Compound; Space group; Case; experiment; Method; Result
Hf2ZrTiS2Se6; Cm, no. 8; -; -; rev-vdW-DF2; electronic DOS in a window of about ±0.4 eV centered on the Fermi energy 0.184 states/eV per atom
NaLi3V2F12; P1, no. 1; -; -; PBE+U; magnetization M 0.11 μB per atom
MnFe4Pt2Ni3; Pm, no. 6; -0.5% uniaxial strain along [010]; -; PBE; magnetization M 1.70 μB per atom
TaMoS3Te; P3m1, no. 156; -; -; r2SCAN+rVV10; electronic DOS in a window of about ±0.2 eV centered on the Fermi energy 0.438 states/eV per atom
NaLiS; P63/mmc; -; -; PBEsol; bulk modulus 33 GPa
Li2AuP; P63/mmc, no. 194; -; -; PBE; electronic DOS in a window of about ±0.2 eV centered on the Fermi energy 0.078 states/eV per atom
MgZnTe2; P3m1; +1% biaxial strain in the (0001) plane; -; PET-OMat-S (machine-learned potential); volume per atom 32.5 Å³/atom
NiAs-type CrSb; P63/mmc, no. 194; -; volume 19.88 Å³/atom (diffraction); PET-OMat-S (machine-learned potential); volume per atom 20.5 Å³/atom